{"compound": "BrCl2Na3", "space_group": "No. 139", "system": "+3% isotropic strain within the (110) plane", "method": "PBEsol", "lowest zone-center optical phonon frequency (negative if imaginary) [cm^-1]": 56.15, "direction-averaged optical dielectric constant": 2.644, "zero-frequency electronic refractive index (directional average)": 1.626}
{"compound": "MgO3Ti", "space_group": "No. 140", "system": "at the lattice parameters of MgHfO3", "method": "SCAN", "calculated lowest direct band-gap energy E_dir [eV]": 2.428, "experimental value": "unstrained MgO3Ti (geikielite, R-3): band gap 3.7 eV"}
{"compound": "CClLa2", "space_group": "No. 166", "method": "PBE+D3(BJ)", "electronic DOS in a window of about ±0.2 eV centered on the Fermi energy [states/eV per atom]": 0.355, "⟨vF⟩ [10⁵ m/s]": 5.437}
{"compound": "HfNbTi2O8", "space_group": "Cm", "method": "r2SCAN", "remark": "doubtful: it includes the strain energy of another functional's geometry", "E_form [eV per atom]": -3.3}
{"compound": "CaSe6SnZr2", "space_group": "No. 123", "method": "PBE", "density ρ [g/cm3]": 4.757, "avg. NN distance rNN [Å]": 2.825, "a-axis lattice constant [Å]": 5.219, "unit cell dimension c [Å]": 10.44, "average nearest-neighbor distance at the 2-coordinate Se site [Å]": 2.610}
{"compound": "CPV8", "space_group": "No. 123", "system": "at 6 GPa", "method": "PBE", "electronic DOS in a window of about ±0.2 eV centered on the Fermi energy [states/eV per atom]": 1.245}
{"compound": "δ-AuSn", "system": "-1.5% isotropic strain within the (11-20) plane", "method": "PET-MAD-S 1.6 (machine-learned potential)", "mean atomic volume [Å3/atom]": 23, "experimental value": "unstrained AuSn (P63/mmc): volume 22.35 Å³/atom (diffraction)"}
{"compound": "beta-GaN", "method": "r2SCAN", "direction-averaged optical dielectric constant": 5.498, "experimental value": "electronic permittivity 5.35 (zinc blende, single crystal, 300 K)"}
{"compound": "Ta2Nb2AsP3", "space_group": "Cm", "system": "-2.4% biaxial strain in the (010) plane", "method": "optB88-vdW", "calculated energy band gap [eV]": 0.0}
{"compound": "face-centered cubic Au", "method": "PBEsol", "elastic modulus C44 [GPa]": 36.67, "ν (Hill average)": 0.433, "vL (polycrystal) [km s⁻¹]": 3.294, "transverse wave speed cT in a polycrystalline solid [km s⁻¹]": 1.133, "ΘD (elastic) [K]": 149.2, "experimental value": "C44 42 GPa (fcc, 298 K), Poisson's ratio 0.44 (fcc), longitudinal speed of sound 3200 m/s (typical value), transverse speed of sound 1200 m/s (293 K, hard-drawn), Debye temperature 170 K (3-layer polytype, calorimetric, Debye curve fitted where Cm = half of 3R)"}
{"compound": "trigonal Te", "space_group": "P3221", "system": "+3.6% uniaxial strain along [0001], other dimensions held", "method": "r2SCAN", "E(ε) − E(0) [meV per atom]": 8.571, "uniaxial stress (tension positive) [GPa]": 2.103}
{"compound": "Al2Bi3FeO9", "space_group": "No. 123", "method": "SCAN", "remark": "doubtful: it includes the strain energy of another functional's geometry", "E_form [eV per atom]": -1.9}
{"compound": "N2OTi2", "space_group": "No. 36", "method": "PBEsol", "electron band mass [m₀]": 0.95}
{"compound": "GeS2Sb2Te2", "system": "2D sheet, +0.8% in-plane biaxial strain", "method": "rVV10", "lowest zone-center optical phonon frequency (negative if imaginary) [cm^-1]": 29.23}
{"compound": "O3SrTi", "space_group": "No. 160", "method": "PBE", "calculated lowest direct band-gap energy E_dir [eV]": 2.628, "experimental value": "O3SrTi (Pm-3m): smallest direct gap 3.74 eV (photoelectrolysis quantum efficiency)"}
{"compound": "Cu2H2OS", "space_group": "No. 6", "method": "PBE", "density ρ [g/cm3]": 4.207, "avg. NN distance rNN [Å]": 1.489, "a-axis lattice constant [Å]": 4.276, "cell parameter along the b axis [Å]": 3.757, "mean first-shell distance ⟨R⟩ for the Cu site [Å]": 2.139}
{"compound": "C2Ge2PbSi3", "space_group": "No. 156", "method": "LDA", "electronic DOS in a window of about ±0.2 eV centered on the Fermi energy [states/eV per atom]": 0.206}
{"compound": "quartz (O2Si)", "space_group": "No. 152", "method": "Vashishta (force field)", "lowest zone-center optical phonon frequency (negative if imaginary) [cm^-1]": 114.2}
{"compound": "AlKO6Ru2", "space_group": "No. 44", "system": "-1% isotropic strain within the (001) plane", "method": "r2SCAN", "longest center-to-vertex distance in the K coordination polyhedron [Å]": 2.546, "out-of-plane strain normal to (001) [%]": 0.893}
{"compound": "Mo3Te8W", "space_group": "No. 25", "system": "-1.6% isotropic strain within the (010) plane", "method": "rev-vdW-DF2", "mean atomic volume [Å3/atom]": 25}
{"compound": "F2GeI2Pb", "space_group": "No. 166", "method": "LDA", "mean atomic volume [Å3/atom]": 24}
{"compound": "FeCoMnNi", "space_group": "Pmmm", "system": "+2% uniaxial strain along [100], other dimensions held", "method": "revTPSS", "net magnetic moment μ [Bohr magnetons per atom]": 1.2, "experimental value": "unstrained FeCoMnNi (fcc, Fm-3m): saturation moment per atom 0.19 μB (as-cast, not at 0 K)"}
{"compound": "O2PbSeZr", "space_group": "No. 123", "system": "at 5 GPa", "method": "PW91", "mean atomic volume [Å3/atom]": 18}
{"compound": "O5SnW", "space_group": "No. 6", "system": "+0.8% isotropic strain within the (001) plane", "method": "PBEsol", "longest center-to-vertex distance in the O coordination polyhedron [Å]": 2.159, "out-of-plane strain normal to (001) [%]": -0.192}
{"compound": "GeLi8O8Si", "space_group": "No. 38", "system": "uniaxially strained by -1.6% along [010]", "method": "PBEsol", "electron band mass [m₀]": 0.64}
{"compound": "As2Ga4PSb", "space_group": "No. 1", "system": "60% unlike-species pairs, P1 ordering", "method": "PBE+D3", "remark": "doubtful: it includes the strain energy of another functional's geometry", "ΔE relative to the Cm configuration [meV per atom]": -0.494}
{"compound": "BiC2Nb", "space_group": "No. 186", "method": "PET-OMAD-S+D3(BJ) (machine-learned potential)", "remark": "doubtful: it relaxed to a cell whose proportions differ from the given one's by over 8%; without LO-TO splitting", "highest-frequency Γ mode without LO–TO splitting [cm^-1]": 739}
{"compound": "10H-CSi", "space_group": "No. 156", "system": "uniaxially strained by -1% along [1-100]", "method": "r2SCAN", "mean atomic volume [Å3/atom]": 10, "experimental value": "unstrained CSi (P3m1): volume 10.34 Å³/atom (diffraction)"}
{"compound": "AlRu", "space_group": "No. 221", "system": "at the lattice parameters of NiAl", "method": "PBE", "remark": "doubtful", "⟨vF⟩ [10⁵ m/s]": 6.264}
{"compound": "Mo3W", "space_group": "No. 10", "system": "(001)-plane biaxial strain: +3%, cell clamped out of plane", "method": "EAM (force field)", "E(ε) − E(0) [meV per atom]": 54.49, "average in-plane stress (tensile positive) [GPa]": 17.26}
{"compound": "Ge4SeSn4Te7", "space_group": "No. 8", "system": "-1.5% isotropic strain within the (100) plane", "method": "HSE06@PBE", "calculated energy band gap [eV]": 0.4}
{"compound": "CoAgAl2", "space_group": "P4/mmm", "method": "PBEsol", "ωp (basal plane) [eV]": 5.719, "c-axis Drude plasma frequency [eV]": 6.198, "direction-averaged ρλ [10⁻¹⁶ Ω m²]": 12.02, "ab-plane ρ × λ [10⁻¹⁶ Ω m²]": 12.30, "ρλ along the c-axis [10⁻¹⁶ Ω m²]": 11.51, "ν (Hill average)": 0.304}